DFT results

PET-OMat-S (machine-learned potential) predicts that Ta4CrC5 (R-3m, #166) (biaxial ε_∥ = -1.5%, (10-10) plane) has a volume of 10.5 Å³ per atom.
r2SCAN gives Nb4ZrCN4 (R3m, #160) (P = 7.5 GPa) a volume of 10.8 Å³ per atom.
LDA gives IrMn (P4/mmm, #123) (ε_[110] = +1.5%, uniaxial) a volume of 12.3 Å³ per atom. When unstrained IrMn (P4/mmm) is measured, the volume is 13.53 Å³/atom (diffraction).
PBEsol predicts that PtCu2Al3 (P4/mmm, #123) has a volume of 13.5 Å³ per atom.
PBE predicts that GaBP2 (P3m1, #156) has a volume of 16.0 Å³ per atom.
r2SCAN gives defect chalcopyrite HgGa2Se4 a volume of 26.2 Å³ per atom.
PBEsol gives Na2PO8Cl (P3, #143) (ε_[0001] = -1.5%, uniaxial) a volume of 26.0 Å³ per atom.
PET-OMat-S (machine-learned potential) gives FeCo3S8 (R-3, #148) a volume of 13.7 Å³ per atom.
PBEsol predicts that FeRhPtAl (Pmmm, #47) (P = 1.5 GPa) has a volume of 13.4 Å³ per atom.
PET-OMAD-S (machine-learned potential) predicts that In2GaNAs2 (P3m1, #156) (P = 3 GPa) has a volume of 21.3 Å³ per atom.
rigid-ion Morse (force field) gives SrSc2TiO6 (P4/mmm, #123) a volume of 13.2 Å³ per atom.
PBEsol predicts that PdPt5Ge3 (Amm2, #38) (P = 12 GPa) has a volume of 14.4 Å³ per atom.
PBE gives MgZnSe2 (Cmmm, #65) a volume of 26.5 Å³ per atom.
rigid-ion Morse (force field) predicts that MgZnSn4O10 (Amm2, #38) (biaxial ε_∥ = +2%, (001) plane) has a volume of 13.3 Å³ per atom.
rev-vdW-DF2 gives Sn4AsF4Cl (Cm, #8) (biaxial ε_∥ = +1%, (010) plane) a volume of 21.5 Å³ per atom.
PET-OMat-S (machine-learned potential) predicts that TiNb (P3m1, #156) has a volume of 18.1 Å³ per atom.
MS2 gives AgCu2Al (F-43m, #216) (P = 6 GPa) a volume of 13.0 Å³ per atom.
PBE predicts that AuCuSn2 (R3, #146) has a volume of 21.6 Å³ per atom.
PBEsol gives SnBi (I-4m2, #119) (biaxial ε_∥ = +1.2%, (100) plane) a volume of 30.0 Å³ per atom.
PBEsol gives PbGe9 (Imm2, #44) a volume of 25.1 Å³ per atom.
r2SCAN gives Rb2PbSnF6 (P4/mmm, #123) a volume of 21.3 Å³ per atom.
GFN1-xTB (tight binding) gives Ge2C3 (R3m, #160) (P = 4 GPa) a volume of 10.9 Å³ per atom.
PBE+U predicts that KCdFeF6 (Imma, #74) has a volume of 17.1 Å³ per atom.
LDA gives InGa2AlSb4 (Cm, #8) (P = 3 GPa) a volume of 28.2 Å³ per atom.